First-principles data

| crystal | symmetry | system | method | remark | result | experiment |
|---|---|---|---|---|---|---|
| CdO8Re2 | P-3m1, no. 164 | - | G0W0 with spin-orbit coupling | - | calculated energy gap 7.02 eV | - |
| Al7Cu24Si | Imm2, no. 44 | - | DFT (r2SCAN) | - | net magnetization 0.00 μB/atom | - |
| LiMgPdSb | F-43m | (311) surface | DFT (PBEsol) | perhaps lowered by a distortion | γ_surf 0.71 J/m2 | - |
| BiNi7S16 | R-3, no. 148 | - | DFT (r2SCAN) | - | formation energy -0.33 eV/atom | - |
| Y2Be2GeO7 | P-421m | - | DFT (r2SCAN) | - | formation energy -3.13 eV/atom | - |
| cubic perovskite BaNbO3 | - | - | DFT (r2SCAN) | - | surface energy for the energetically favored orientation and termination 0.72 J/m2 | - |
| Co3Mn5 | P4/mmm, no. 123 | - | DFT (r2SCAN) | - | maximum local moment m_max 3.47 μ_B; saturation magnetic polarisation Js 1.60 T; abs((N_↑ − N_↓)/(N_↑ + N_↓)) at EF 64 % | - |
| In2NSr6 | Fm-3m, no. 225 | - | DFT (r2SCAN) | - | mass density 4.12 g/cc; formation energy ΔEcp relative to the most competing phases -1 meV atom⁻¹; cohesive energy 2.79 eV/atom; DOS at the Fermi level 0.56 per eV per atom | - |
| AuO2Tl | R-3m, no. 166 | - | r²SCAN+rVV10 | - | particle elongation (Gibbs–Wulff construction) 1.55; equilibrium morphology flatness 1; dominant facet family's share of the equilibrium crystal shape (ECS) area 62 %; surface energy weighted by Wulff facet area fractions 0.799 J/m2; 5 nm particle formation energy -0.411 eV/atom; ECS sphericity 0.88 | - |
| Cd5S4Te | I-4m2, no. 119 | - | hybrid DFT (HSE06) | - | calculated Eg (direct) 1.39 eV | CdS0.8Te0.2 (alloy, wurtzite, P63mc): optical gap 2.0 eV (film, direct allowed transition, optical transmission) |
| Ge5N2NaSr5 | Pmmn, no. 59 | - | DFT (r2SCAN) | - | net magnetization 0.00 μB/atom | - |
| B2Ru2Sr | I4/mmm, no. 139 | - | DFT (r2SCAN) | - | mass density 6.17 g/cc; formation energy ΔEcp relative to the most competing phases -25 meV atom⁻¹; cohesive energy 5.75 eV/atom; DOS at the Fermi level 0.42 per eV per atom | - |
| CoMn8 | I4/mmm, no. 139 | - | DFT (r2SCAN) | - | net magnetization 0.00 μB/atom | - |
| Ag16S16Sn7TaTe8 | P1, no. 1 | - | r²SCAN+rVV10 | - | shear modulus 12 GPa; modulus of elasticity 33 GPa | - |
| CNTh2 | R-3m, no. 166 | - | DFT (r2SCAN) | - | surface energy of the easiest face's energetically favored termination at the upper limit of the N chemical potential 0.99 J/m2; work function of the most stable termination of the lowest-energy surface in the N-rich limit 1.77 eV | - |
| (111)-oriented Be15CdP32Sn16 surface | P-4, no. 81 | - | DFT (r2SCAN) | - | γ_surf 0.96 J/m2 | - |
| (110)-oriented Al7B16Bi8MnO48 surface | C2, no. 5 | - | DFT (r2SCAN) | - | γ_surf 0.86 J/m2 | - |
| ZrNb3Si4 | Pm-3m | no spin | DFT (r2SCAN) | - | average volume per atom 17.6 Å3/atom | - |
| F48GeP16Pd3 | R3m, no. 160 | - | hybrid DFT (HSE06) | - | calculated energy gap 1.89 eV | - |
| Co4Fe | I4/m, no. 87 | - | DFT (r2SCAN) | - | net magnetization 2.01 μB/atom | Fe0.2Co0.8 (alloy): saturation moment per atom 1.95 μB |
| HgInAsSe | R3m | - | r²SCAN+rVV10 | - | particle elongation (Gibbs–Wulff construction) 1.09; equilibrium morphology flatness 1; dominant facet family's share of the equilibrium crystal shape (ECS) area 52 %; surface energy weighted by Wulff facet area fractions 0.499 J/m2; 5 nm particle formation energy -0.202 eV/atom; ECS sphericity 0.91 | - |
| orthorhombic perovskite O3PbSr | - | start: r²SCAN | GW (G₀W₀@r²SCAN) | - | calculated energy gap 1.57 eV | band gap 1.76 eV (optical) |
| Al2CuRh3 | P-3m1, no. 164 | - | DFT (r2SCAN) | - | average volume per atom 13.0 Å3/atom | - |
| Hg2Te3Zn | Cc, no. 9 | - | DFT (r2SCAN) | - | formation energy -0.32 eV/atom | - |